Simulation summary

C15 LaMg2 in Fd-3m
functional: r²SCAN
mean atomic volume: 28 Å³ per atom
measured: volume 28.27 Å³/atom (diffraction)

ZrPtSSe3, 2D sheet, ε_biax = +1.5% in plane
functional: PBE
remark: doubtful
electron affinity (EA): 4.9 eV

WMo3S3Te5 in Pm, +0.8% biaxial strain in the (001) plane
functional: rev-vdW-DF2
hole effective mass m_h* harmonically averaged over directions: 1.670 m_0
strain-induced change in total energy: 1.505 meV atom⁻¹
average in-plane stress (tensile positive): 1.400 GPa

ZnSe2 in Pa-3, cell parameters taken from CdSe2
functional: PET-MAD-S 1.6 (machine-learned potential)
elastic constant C11: 15.16 GPa
elastic constant C12: 29.55 GPa
elastic constant C44: 31.54 GPa

HfSiC2 in Cm
functional: TPSS
hole effective mass m_h* harmonically averaged over directions: 1.132 m_0

KZn2 in Fd-3m
functional: r²SCAN
enthalpy of formation: 0.2 eV per atom

NaMnF3 in Pm-3m
functional: PBEsol
remark: doubtful
hole effective mass m_h* harmonically averaged over directions: 2.632 m_0

AlGaMn4B4 in C2/m
functional: PBE
N(E) within ~0.2 eV of E_F: 0.543 states/eV per atom
near-E_F spin polarization: 35.76 %
highest spin magnetic moment among all atomic sites: 0.446 μB

anti-CdCl2-type Cs2O
functional: r2SCAN+D3(BJ)
lowest zone-center optical phonon frequency (negative if imaginary): 53.08 cm-1
average ε_∞: 4.073
static refractive index n(0) averaged over directions: 2.018

BiSb5Te9, 2D sheet
functional: WC
conduction-band effective mass: 0.09 m_0

CuIrTi2 in P21/m
functional: rev-vdW-DF2
remark: doubtful: it includes the strain energy of another functional's geometry
enthalpy of formation: -0.3 eV per atom

Sb2AsPO10 in C2, -2.25% uniaxial strain along [001]
functional: GLLB-SC
computed lowest direct bandgap: 4.611 eV

cubic double perovskite GaSr2SbO6
functional: PBE
enthalpy of formation: -2.1 eV per atom

SnAl4 in R-3m
functional: PET-OMat-S (machine-learned potential)
polycrystalline shear modulus in the Voigt-Reuss-Hill approximation: 7.76 GPa
E_Hill: 22.28 GPa
elastic constant C11: 86.85 GPa
elastic constant C12: 53.45 GPa
elastic constant C13: 41.41 GPa
elastic constant C33: 79.65 GPa

ZnCd2MgTe4 in Cm
functional: PBEsol
computed lowest direct bandgap: 1.104 eV

ZnCd4MgS6 in P3m1, -2.4% biaxial strain parallel to (10-10)
functional: PBEsol
mean atomic volume: 23 Å³ per atom